Calculated properties

[PBE+U] alpha-GdB3O6: maximum local spin moment = 6.840 μB
[LAK] Ni3MnF8 (space group P2/m), -2.4% biaxial strain in the (001) plane: maximum local spin moment = 4.565 μB
[PBEsol+U] CrVO4 (space group P-421m), -2.4% biaxial strain in the (100) plane: maximum local spin moment = 2.760 μB [observed: unstrained CrVO4 (Cmcm): ordered moment = 2.1 μB (powder, for Cr, 4.2 K, low-resolution neutron diffraction)]
[PBEsol] TaZr2TiO8 (space group C2/m): maximum local spin moment = 0.498 μB